compound; symmetry; system; expt.; functional; theoretical VBM–CBM gap [eV]
GaAl3N4; R3m, #160; +2% biaxial strain in the (0001) plane; Al0.75Ga0.25N (alloy, wurtzite, P63mc): band gap = 5.25 eV (film, 300 K, deep-UV photoluminescence); RS-DDH; 4.75
In2PSb; R3m, #160; at 3 GPa; -; HSE06; 0.00